Within GGA-PBEsol, AuSnSb (P213) is found to have a unit-cell edge length a of 6.631 Å, a ρ of 9.965 g/cc and an average nearest-neighbor distance of 2.748 Å. Within r²SCAN, Ca2LaInS4 (P2/m) (+2.4% biaxial strain in the (001) plane) is found to have a unit-cell edge length a of 7.303 Å, a b lattice parameter of 4.259 Å, a c-axis length of 7.120 Å, a ρ of 3.665 g/cc, an average nearest-neighbor distance of 2.889 Å and a shortest center-to-vertex distance in the In coordination polyhedron of 3.048 Å. Within HSE06+D3, HgP2 (P63/mmc) is found to have a unit-cell edge length a of 3.247 Å, a c-axis length of 14.87 Å, a ρ of 6.422 g/cc, an average nearest-neighbor distance of 2.571 Å, a shortest center-to-vertex distance in the Hg coordination polyhedron of 3.247 Å and a longest Hg–neighbour distance in the first coordination sphere of 3.632 Å. Nb5Ir7 (Pmm2) (+3.6% biaxial strain in the (001) plane) was studied in r²SCAN, where its unit-cell edge length a equals 2.928 Å, its b lattice parameter equals 14.21 Å, its c-axis length equals 4.649 Å, its ρ equals 15.55 g/cc, its average nearest-neighbor distance equals 2.682 Å and its shortest center-to-vertex distance in the Ir coordination polyhedron equals 2.595 Å. InSiS3 (P-31m) (+2% uniaxial strain along [1-100]) was studied in HSE06+D3, where its unit-cell edge length a equals 6.273 Å, its c-axis length equals 6.692 Å, its ρ equals 3.528 g/cc, its average nearest-neighbor distance equals 2.234 Å, its shortest center-to-vertex distance in the Si coordination polyhedron equals 2.126 Å and its longest Si–neighbour distance in the first coordination sphere equals 2.243 Å. Within HSE, Mg2CdHgTe4 (I-4) (+1.5% biaxial strain in the (001) plane) is found to have a unit-cell edge length a of 6.598 Å, a c-axis length of 12.80 Å, a ρ of 5.196 g/cc, an average nearest-neighbor distance of 2.817 Å, a shortest center-to-vertex distance in the Mg coordination polyhedron of 2.804 Å and a longest Mg–neighbour distance in the first coordination sphere of 2.806 Å. Within r²SCAN, ScCoTiSi2 (C2/m) is found to have a unit-cell edge length a of 9.526 Å, a b lattice parameter of 3.889 Å, a c-axis length of 9.189 Å, a ρ of 4.662 g/cc, an average nearest-neighbor distance of 2.411 Å and a lattice angle β of the conventional cell of 119.5 degrees. Ru3CuGa4 (R-3m) (at 8 GPa) was studied in r²SCAN, where its unit-cell edge length a equals 4.188 Å, its c-axis length equals 20.43 Å, its ρ equals 10.37 g/cc, its average nearest-neighbor distance equals 2.521 Å, its shortest center-to-vertex distance in the Ga coordination polyhedron equals 2.495 Å and its longest Ga–neighbour distance in the first coordination sphere equals 2.949 Å. Within HSE, Fr2PdF6 (Fm-3m) is found to have a unit-cell edge length a of 9.310 Å, a ρ of 5.485 g/cc and an average nearest-neighbor distance of 2.223 Å. Within HSE, CuInTe2 (I-42d) (-2% biaxial strain in the (001) plane) is found to have a unit-cell edge length a of 6.122 Å, a c-axis length of 12.79 Å, a ρ of 6.008 g/cc, an average nearest-neighbor distance of 2.643 Å, a shortest center-to-vertex distance in the Cu coordination polyhedron of 2.592 Å and a longest Cu–neighbour distance in the first coordination sphere of 2.592 Å. As measured, unstrained CuInTe2 (chalcopyrite, I-42d) has a = 6.17 Å (300 K) and a density of 6.1 g/cm³. Within GGA-PBEsol, KNiRhCl6 (P312) is found to have a unit-cell edge length a of 6.069 Å, a c-axis length of 7.016 Å, a ρ of 3.068 g/cc and an average nearest-neighbor distance of 2.414 Å. Within GGA-PBEsol, MgRhCo2C (P4/mmm) (+0.75% biaxial strain in the (001) plane) is found to have a unit-cell edge length a of 3.777 Å, a c-axis length of 3.988 Å, a ρ of 7.502 g/cc, an average nearest-neighbor distance of 2.066 Å, a shortest center-to-vertex distance in the C coordination polyhedron of 1.889 Å and a longest C–neighbour distance in the first coordination sphere of 1.994 Å. Within GGA-PBEsol, MgCdSeTe (P3m1) is found to have a unit-cell edge length a of 4.423 Å, a c-axis length of 7.205 Å, a ρ of 4.670 g/cc and an average nearest-neighbor distance of 2.641 Å. VTaNbN3 (P3m1) (at 12 GPa) was studied in r²SCAN, where its unit-cell edge length a equals 3.019 Å, its c-axis length equals 7.401 Å, its ρ equals 10.43 g/cc, its average nearest-neighbor distance equals 2.115 Å, its shortest center-to-vertex distance in the N coordination polyhedron equals 2.071 Å and its longest N–neighbour distance in the first coordination sphere equals 2.199 Å. Ba2PdS (R-3m) was studied in HSE, where its unit-cell edge length a equals 4.552 Å, its c-axis length equals 22.76 Å, its ρ equals 5.039 g/cc and its average nearest-neighbor distance equals 3.225 Å. Within r²SCAN, Y4Zn3Ga (R-3m) (+3.6% uniaxial strain along [1-100]) is found to have a unit-cell edge length a of 5.162 Å, a c-axis length of 24.61 Å, a ρ of 5.583 g/cc, an average nearest-neighbor distance of 3.049 Å, a shortest center-to-vertex distance in the Ga coordination polyhedron of 3.074 Å and a longest Ga–neighbour distance in the first coordination sphere of 3.172 Å. Sc6S2OSe6 (Imm2) (-2.4% biaxial strain in the (001) plane) was studied in HSE, where its unit-cell edge length a equals 11.83 Å, its b lattice parameter equals 12.37 Å, its c-axis length equals 6.467 Å, its ρ equals 2.891 g/cc, its average nearest-neighbor distance equals 2.348 Å and its shortest center-to-vertex distance in the Sc coordination polyhedron equals 1.857 Å. Within HSE, KLuO2 (P63/mmc) is found to have a unit-cell edge length a of 3.392 Å, a c-axis length of 12.43 Å, a ρ of 6.598 g/cc, an average nearest-neighbor distance of 2.394 Å, a shortest center-to-vertex distance in the K coordination polyhedron of 2.775 Å and a longest K–neighbour distance in the first coordination sphere of 2.775 Å. Within r²SCAN, PdPt3Se8 (R-3) (+0.8% biaxial strain in the (0001) plane) is found to have a unit-cell edge length a of 8.853 Å, a c-axis length of 10.57 Å, a ρ of 9.191 g/cc, an average nearest-neighbor distance of 2.550 Å, a shortest center-to-vertex distance in the Se coordination polyhedron of 2.538 Å and a longest Se–neighbour distance in the first coordination sphere of 2.870 Å. L21 MnCo2Sn (+1% biaxial strain in the (111) plane) was studied in GGA-PBEsol, where its unit-cell edge length a equals 5.928 Å, its ρ equals 9.294 g/cc, its average nearest-neighbor distance equals 2.536 Å, its shortest center-to-vertex distance in the Co coordination polyhedron equals 2.532 Å, its longest Co–neighbour distance in the first coordination sphere equals 2.579 Å and its (111) out-of-plane strain equals -0.593 %. In the lab, unstrained MnCo2Sn (L2_1 (Heusler), Fm-3m) shows a = 5.989 Å. LaScAl2O6 (Imm2) was studied in r²SCAN, where its unit-cell edge length a equals 5.300 Å, its b lattice parameter equals 7.414 Å, its c-axis length equals 5.227 Å, its ρ equals 5.398 g/cc, its average nearest-neighbor distance equals 1.961 Å and its shortest center-to-vertex distance in the Sc coordination polyhedron equals 2.159 Å. 3R-TaSe2 (R3m) was studied in r²SCAN+D3(BJ), where its unit-cell edge length a equals 3.447 Å, its c-axis length equals 19.30 Å, its ρ equals 8.497 g/cc, its average nearest-neighbor distance equals 2.591 Å, its shortest center-to-vertex distance in the Ta coordination polyhedron equals 2.590 Å and its longest Ta–neighbour distance in the first coordination sphere equals 2.593 Å. In experiments on TaSe2 (R3m), a = 3.437 Å (3R) and the density is 8.6 g/cm³ (3R). Ga2Al2N3P (Cm) (-1% uniaxial strain along [001]) was studied in r²SCAN, where its unit-cell edge length a equals 12.28 Å, its b lattice parameter equals 3.328 Å, its c-axis length equals 5.680 Å, its ρ equals 4.282 g/cc, its average nearest-neighbor distance equals 1.977 Å and its shortest center-to-vertex distance in the N coordination polyhedron equals 1.920 Å. UAsSe (P4/nmm) was studied in GGA-PBEsol, where its unit-cell edge length a equals 3.920 Å, its c-axis length equals 8.164 Å, its ρ equals 10.38 g/cc and its average nearest-neighbor distance equals 2.830 Å. When it is measured, a = 3.981, c = 8.371 Å (diffraction) and the density is 9.831 g/cm³ (PbFCl type, X-ray diffraction). Within GGA-PBEsol, MgCrFe2B4 (Pmmm) is found to have a unit-cell edge length a of 2.848 Å, a b lattice parameter of 2.913 Å, a c-axis length of 8.555 Å, a ρ of 5.410 g/cc and an average nearest-neighbor distance of 1.961 Å. TiAgGa (P63/mmc) was studied in r²SCAN, where its unit-cell edge length a equals 4.424 Å, its c-axis length equals 5.774 Å, its ρ equals 7.649 g/cc, its average nearest-neighbor distance equals 2.665 Å, its shortest center-to-vertex distance in the Ag coordination polyhedron equals 2.554 Å and its longest Ag–neighbour distance in the first coordination sphere equals 2.934 Å. Within GGA-PBEsol, YScInN3 (Imm2) is found to have a unit-cell edge length a of 3.310 Å, a b lattice parameter of 4.694 Å, a c-axis length of 9.823 Å, a ρ of 6.325 g/cc, an average nearest-neighbor distance of 2.286 Å and a shortest center-to-vertex distance in the Sc coordination polyhedron of 2.245 Å. Within r²SCAN, Y2V2O7 (Fd-3m) (at 3 GPa) is found to have a unit-cell edge length a of 9.958 Å, a ρ of 5.270 g/cc, an average nearest-neighbor distance of 1.993 Å, a shortest center-to-vertex distance in the Y coordination polyhedron of 2.156 Å, a longest Y–neighbour distance in the first coordination sphere of 2.156 Å and a volume change of -1.298 %. As measured, Y2V2O7 (Fd-3m) at ambient pressure has a = 10.014 Å (X-ray diffraction). Within HSE, Sr5CaO6 (C2/m) is found to have a unit-cell edge length a of 6.257 Å, a b lattice parameter of 10.84 Å, a c-axis length of 6.254 Å, a ρ of 4.768 g/cc, an average nearest-neighbor distance of 2.514 Å and a lattice angle β of the conventional cell of 109.5 degrees. Within r²SCAN, ZrSi2-type hafnium digermanide is found to have a unit-cell edge length a of 3.782 Å, a b lattice parameter of 15.03 Å, a c-axis length of 3.742 Å, a ρ of 10.12 g/cc, an average nearest-neighbor distance of 2.664 Å and a shortest center-to-vertex distance in the Hf coordination polyhedron of 2.754 Å. In the lab, HfGe2 (Cmcm) shows a = 3.793 Å (polycrystal, powder X-ray diffraction, on the paper's own axes). Within r²SCAN, Z-phase NbCrN (-0.5% uniaxial strain along [110]) is found to have a unit-cell edge length a of 3.000 Å, a c-axis length of 7.368 Å, a ρ of 7.961 g/cc, an average nearest-neighbor distance of 2.079 Å, a shortest center-to-vertex distance in the Nb coordination polyhedron of 2.137 Å and a longest Nb–neighbour distance in the first coordination sphere of 2.330 Å. Experimentally, unstrained NbCrN (P4/nmm) has a = 3.029, c = 7.36 Å (powder X-ray diffraction). Within r²SCAN, CaPdCuGa2 (I-4m2) is found to have a unit-cell edge length a of 4.319 Å, a c-axis length of 9.894 Å, a ρ of 6.288 g/cc, an average nearest-neighbor distance of 2.633 Å, a shortest center-to-vertex distance in the Pd coordination polyhedron of 2.470 Å and a longest Pd–neighbour distance in the first coordination sphere of 2.470 Å.